RhCo₂, thin (001)-oriented layer, t_film ≈ 12 Å, surface ∥ parent {110}_cubic, outermost Co → Fe by DFT-PBEsol -> work function 4.05 eV
B2NP (R3m), (11-20) surface, 4.4 Å film by DFT-PBEsol -> work function 5.50 eV
(11-20)-oriented rhombohedral Al₃B₂P₂As₃ surface (R3m), 5.6 Å thick film by DFT-PBE -> work function 4.81 eV
(1 0 0)-oriented orthorhombic TiVO₄ surface (Cmmm), 13.0 Å thick film by DFT-PBE -> work function 5.70 eV
1T-TaS2 (P-3m1), sheet, 4 layers by optB88-vdW -> work function 5.35 eV [observed: TaS2 (P-3m1): work function 5.2 eV]
(0 0 1)-oriented MoSi2-type Hf₂Cu surface, 16.8 Å thick film by DFT (r2SCAN) -> work function 3.79 eV
monoclinic MoReS₂Te₂ (Cm), ultrathin sheet, 1-layer by PBE+D3(BJ) (remark: doubtful) -> work function 4.02 eV
MoNi, thin (110)-oriented layer, t_film ≈ 11 Å, surface ∥ parent {100}_cubic, outermost Ni → Co by DFT-PBEsol -> work function 4.48 eV